1. stannite CdCu2SiTe4 (I-42m): MS-PBEl calculated maximum bandgap in the neighbourhood of the Fermi energy 0.622 eV, calculated HOMO-LUMO gap 0.622 eV
2. AgAlTe2 (silver aluminum telluride) (I-42d), substitutional gallium on the silver site (GaAg), 1 in 8: DFT-HSE06 calculated maximum bandgap in the neighbourhood of the Fermi energy 0.714 eV, calculated HOMO-LUMO gap 0.714 eV [experiment: undoped AgAlTe2 (I-42d): band gap 2.35 eV]
3. La2PbTiO6 (R3), Cu substituting for Pb, 1 in 4: EV93 calculated maximum bandgap in the neighbourhood of the Fermi energy 2.470 eV, calculated HOMO-LUMO gap 0.000 eV
4. Cd3SSe3Zn (Pm), neutral zinc-on-cadmium antisite defect (ZnCd) (site 3 of 3), 32-atom cell: DFT-r2SCAN calculated maximum bandgap in the neighbourhood of the Fermi energy 1.121 eV, calculated HOMO-LUMO gap 1.121 eV
5. Ge3N8Si3 (Cc): LAK calculated maximum bandgap in the neighbourhood of the Fermi energy 4.314 eV, calculated HOMO-LUMO gap 4.314 eV
6. BMgO3Rb (P213), neutral magnesium vacancy defect (VMg), 24-atom cell: r²SCAN+SOC calculated maximum bandgap in the neighbourhood of the Fermi energy 4.603 eV, calculated HOMO-LUMO gap 0.000 eV
7. RuAgBi2O6 (R3): LC-ωPBE calculated maximum bandgap in the neighbourhood of the Fermi energy 6.346 eV, calculated HOMO-LUMO gap 6.346 eV, largest single-site spin moment (m_max) 1.874 Bohr magnetons
8. MgCd3Te4 (I-42m), Ga substituting for Cd (site 1 of 2), 1 in 12: DFT-r2SCAN (remark: doubtful) calculated maximum bandgap in the neighbourhood of the Fermi energy 1.093 eV
9. Sn3O4 (P21/c), Ga substituting for Sn (3-fold site), 1 in 12: DFT-HSE06 calculated maximum bandgap in the neighbourhood of the Fermi energy 1.092 eV, calculated HOMO-LUMO gap 1.092 eV, total spin moment per cell 1 Bohr magnetons [experiment: Sn3O4 (P21/c): band gap 2.61 eV (nanostructure, diffuse reflectance)]
10. RbKAg2Te2 (rubidium potassium silver telluride) (P-3m1), substitutional manganese on the silver site (MnAg), 1 in 8: revPBE0 calculated maximum bandgap in the neighbourhood of the Fermi energy 0.881 eV, total spin moment per cell 4.005 Bohr magnetons, largest single-site spin moment (m_max) 4.005 Bohr magnetons
11. Sr2PbO4-type Cd2O4Sn, neutral tin vacancy defect (VSn), 28-atom cell: optB88-vdW calculated maximum bandgap in the neighbourhood of the Fermi energy 0.417 eV, calculated HOMO-LUMO gap 0.000 eV
12. Q-phase NaNbO3, neutral oxygen vacancy defect (VO) (site 2 of 4), 40-atom cell: DD-r²SCANH (remark: doubtful: a label or description may not fit the structure that was computed) calculated maximum bandgap in the neighbourhood of the Fermi energy 3.476 eV [experiment: NaNbO3 (Pmc21): optical gap 3.52 eV (at an unstated temperature, from a diffuse-reflectance Tauc plot, on a powder)]
13. In3Ga5N8 (indium gallium nitride) (Pm): DFT-HSE06 calculated maximum bandgap in the neighbourhood of the Fermi energy 1.845 eV, calculated HOMO-LUMO gap 1.845 eV
14. Hf2S5SeSn (P3m1): rev-vdW-DF2 calculated maximum bandgap in the neighbourhood of the Fermi energy 0.426 eV, calculated HOMO-LUMO gap 0.426 eV
15. Mg3Pb3S4Se2 (C2), neutral magnesium vacancy defect (VMg) (next to 2 S and 2 Se), 36-atom cell: r²SCAN50 (remark: doubtful) calculated maximum bandgap in the neighbourhood of the Fermi energy 1.942 eV
16. Ga2S2Te (I41md), O substituting for S, 1 in 16: M08-SO calculated maximum bandgap in the neighbourhood of the Fermi energy 4.996 eV, calculated HOMO-LUMO gap 4.996 eV
17. AgCl (silver chloride) (R3m): DFT-r2SCAN calculated maximum bandgap in the neighbourhood of the Fermi energy 1.629 eV, calculated HOMO-LUMO gap 1.629 eV [experiment: AgCl (phase not stated): band gap 3.3 eV (single crystal, 4.2 K, indirect)]
18. Ga15CoN16 (gallium cobalt nitride) (Im-3m): DFT-HSE06 calculated maximum bandgap in the neighbourhood of the Fermi energy 2.080 eV, calculated HOMO-LUMO gap 2.080 eV
19. Se2F (P1), Cl substituting for Se (site 4 of 4), 12.5% Cl: HSE06+D3(BJ) (remark: doubtful: a missing or small moment may come from starting with too little spin, or none) calculated maximum bandgap in the neighbourhood of the Fermi energy 0.777 eV, calculated HOMO-LUMO gap 0.000 eV, total spin moment per cell 0.000 Bohr magnetons, largest single-site spin moment (m_max) 0.000 Bohr magnetons
20. ZrHgS2 (zirconium mercury sulfide) (R-3m): DFT-HSE06 calculated maximum bandgap in the neighbourhood of the Fermi energy 0.226 eV, calculated HOMO-LUMO gap 0.226 eV
21. KCaAs (potassium calcium arsenide) (P4/nmm), neutral potassium self-interstitial (K(i)), 24-atom cell: DFT-PBEsol calculated maximum bandgap in the neighbourhood of the Fermi energy 1.398 eV, calculated HOMO-LUMO gap 0.000 eV
22. Ba2ZrTiO6 (barium zirconium titanium oxide) (Fm-3m): DD-r²SCANH calculated maximum bandgap in the neighbourhood of the Fermi energy 4.453 eV, calculated HOMO-LUMO gap 4.453 eV [experiment: Ba2ZrTiO6 (alloy, Pm-3m): band gap 3.3 eV (diffuse reflectance)]
23. K2AgCoH6 (potassium silver cobalt hydride) (P-3m1), neutral potassium vacancy defect (VK), 30-atom cell: r²SCAN+rVV10 calculated maximum bandgap in the neighbourhood of the Fermi energy 1.770 eV, calculated HOMO-LUMO gap 0.000 eV
24. RbCdZrF7 (rubidium cadmium zirconium fluoride) (Cmcm): HISS calculated maximum bandgap in the neighbourhood of the Fermi energy 8.632 eV, calculated HOMO-LUMO gap 8.632 eV